Computed values

We ran r2SCAN+rVV10 on the (112) facet of ordered Ge0.5Si0.5S2 in P-4m2 and found that its surface energy is 0.7 J/m2.
When barium triselenide in P-421m is calculated with HSE06, the calculated least direct gap is 1.99 eV. Experiment gives it a smallest direct gap of 1.7 eV (powder, optical absorption edge).
We ran r2SCAN on LaGaB2O6 in R-3 and found that its shear modulus is 56 GPa and its Young's modulus is 149 GPa.
We ran HSE06+D3 on HgZnSe2 in P3221 and found that its calculated least direct gap is 1.72 eV, its calculated band gap with spin-orbit coupling is 1.58 eV, its density is 7.81 g/cm³ and its energy above competing phases is 85 meV/atom.